Simulation summary

r2SCAN0 gives Sr4As2ClBr [No. 2] a calculated electronic band gap of 2.11 eV.
MACE-MPA-0 (machine-learned potential) predicts that RhAg7 [No. 225] has a formation energy of 0.08 eV/atom.
EAM (force field) gives PdAu [No. 221] a volume per atom of 16.1 A^3/atom.
HSE06 predicts that carbon dioxide (CO2) [No. 64] (at 2 GPa) has an average electron effective mass of 0.75 m0.
r²SCAN gives HfTiFe3P2 [R3m] a volume per atom of 12.6 A^3/atom.
r2SCAN+SOC predicts that PtPd2Zn6 [No. 12] (-1.5% biaxial strain in the (001) plane) has a density of states within about 0.2 eV of the Fermi energy of 0.248 states/eV per atom.
HSE06 predicts that Mo7Ru [Im-3m] has a B_0 of 294 GPa.
r²SCAN predicts that VMnPt4Al2 [P4mm] has a net magnetic moment μ of 0.00 μB per atom.
r²SCAN predicts that dicalcium manganate (Ca2MnO4) [No. 139] (on the lattice of Ca2TaO4) has a mean NN distance of 2.061 Å and a ⟨d_NN⟩ (Mn site, 6-fold coordination) of 1.961 Å.
MACE-MPA-0 (machine-learned potential) gives RhNi2Cu5 [No. 12] a volume per atom of 12.1 A^3/atom.
HSE06 predicts that Ti3Pd4Si4 [No. 71] has a formation energy of -0.83 eV/atom.
Hartree-Fock predicts that Sr6TeS4Se [No. 12] (at 2 GPa) has a calculated electronic band gap of 8.65 eV.
HSE06 predicts that AgAlTiSe4 [I-4] has a calculated density of 4.431 g/cm³, a mean NN distance of 2.432 Å, a cell parameter a of 5.908 Å, a lattice constant c of 10.71 Å and a ⟨d_NN⟩ (Ti site, 4-fold coordination) of 2.393 Å.
PBEsol+D3 predicts that ordered Sr0.25Ca0.75O [No. 221] has a calculated min. direct gap of 3.190 eV.
r²SCAN gives rock salt cadmium oxide (+2.25% uniaxial strain along [001], other dimensions held) (remark: without LO-TO splitting) a highest optical phonon frequency at Γ of 271 1/cm. In the lab, unstrained CdO (rocksalt, Fm-3m) shows a highest zone-centre phonon of 262 cm⁻¹ (infrared measurements).
LDA predicts that P [Pm-3m] has a volume per atom of 14.0 A^3/atom. When P (Cmce) is measured, the volume is 19.03 Å³/atom (293 K, diffraction).
GGA-PBEsol gives MgIrZn2O6 [No. 146] (at 15 GPa) a volume per atom of 9.7 A^3/atom.
r2SCAN+rVV10 gives PdSBr [No. 12] (+1.5% biaxial strain in the (001) plane) a cell parameter a of 13.10 Å, a b-axis lattice constant of 3.488 Å, a lattice constant c of 7.158 Å, a calculated density of 5.206 g/cm³, a mean NN distance of 2.299 Å and a minimum first-shell coordination distance d_min of Br of 2.505 Å.
SevenNet-0 (machine-learned potential) predicts that Mg2TiNbIr2Zn2 [No. 115] has a formation energy of -0.39 eV/atom.
GGA-PBEsol predicts that Nb3Al2 [P4/mbm] (at 5 GPa) has a volume per atom of 16.3 A^3/atom.
MACE-MPA-0 (machine-learned potential) predicts that Au3Ag2Zn [No. 65] has a volume per atom of 17.4 A^3/atom.
MACE-MPA-0 (machine-learned potential) gives Pt2PbSi2 [P63/mmc] a volume per atom of 18.7 A^3/atom.
AM05 gives CoNi6Sb [No. 123] a density of states within about 0.2 eV of the Fermi energy of 1.315 states/eV per atom, a near-E_F spin polarization of -71.64 % and a maximum local spin moment of 1.854 μ_B.
GGA-PBEsol predicts that Ba2LaSbO6 [R-3] (-1.5% biaxial strain in the (0001) plane, other dimensions held) has a min. optical phonon freq. at Γ (imag. as negative) of -26.48 1/cm, a mean high-frequency relative permittivity of 4.374, a n_avg (long-wavelength limit, mean over directions) of 2.091 and a linear birefringence (e-ray index minus o-ray index) of -0.026.